At the PBE level, K4Ni7Ge2 (R-3m) shows a V/N of 20.2 Å3/atom.

At the Stillinger-Weber (force field) level, Cd3ZnTe4 (Pm) shows a V/N of 32.5 Å3/atom.

At the PBEsol level, tetragonal NbRu (uniaxial [110] strain of +1.2%) shows a density of states within about 0.2 eV of the Fermi energy of 1.163 states/eV per atom, an avg. Fermi velocity vF of 4.615 10⁵ m/s and a σ (uniaxial, tension positive) of 1.990 GPa.

According to PET-OMat-S (machine-learned potential), Zr3Si3N8 (No. 146) (+2.4% (0001) biaxial strain) has a strain energy per atom of 10.67 meV/atom and an average in-plane stress (σxx + σyy)/2 (tensile > 0) of 5.818 GPa.

According to PBE, PbMoO3 (No. 221) (at a pressure of 20 GPa) has a density of states within about 0.2 eV of the Fermi energy of 0.370 states/eV per atom.

At the r²SCAN level, phoenicochroite (CrPb2O5) (remark: without LO-TO splitting) shows a maximum zone-center phonon frequency (no LO-TO splitting) of 907 cm⁻¹.

At the r²SCAN level, vacancy-ordered double perovskite cesium platinum iodide shows a lattice parameter a of 11.57 Å, a mass per unit volume of 5.244 g/cc and a mean NN distance of 3.010 Å. In experiments on it, a = 11.158 Å (diffraction).

At the PBEsol level, ordered PdTe0.5Se1.5 (No. 4) (uniaxial [001] strain of -1%) shows a theoretical band gap Eg of 0.00 eV.

According to PET-OMat-S (machine-learned potential), In2CeAs2 (P-3m1) has a lowest zone-centre optic mode frequency (negative when imaginary) of 61.23 cm⁻¹.

According to PET-OMAD-S (machine-learned potential), Hf5Nb3N8 (No. 10) (uniaxial [100] strain of -1%) has a strain energy per atom of 1.092 meV/atom and a σ (uniaxial, tension positive) of -3.163 GPa.

At the mBJ level, Zn2PbGeO6 (No. 146) shows an electron band mass of 0.30 m0.

At the WC level, PbSi5C3Ge3 (No. 156) (uniaxial [1-100] strain of +2.25%) shows a density of states within about 0.4 eV of the Fermi energy of 0.109 states/eV per atom.

According to LAK, Pd3AuInSn (P3m1) has a V/N of 18.5 Å3/atom.

At the PBEsol level, HfGe2SiO8 (No. 6) (+0.8% (001) biaxial strain) shows a maximum first-shell bond length around hafnium of 2.105 Å and a strain perpendicular to the (001) plane of -0.862 %.

According to PBE+D3(BJ), TaSnSe4 (P-3m1) has a lattice parameter a of 3.648 Å, a lattice parameter c of 12.15 Å, a mass per unit volume of 7.302 g/cc, a mean NN distance of 2.656 Å, a smallest first-neighbour distance of tantalum of 2.632 Å and a maximum first-shell bond length around tantalum of 2.632 Å.

At the SevenNet-0 (machine-learned potential) level, Mg3Cu5O8 (No. 6) shows a V/N of 11.9 Å3/atom.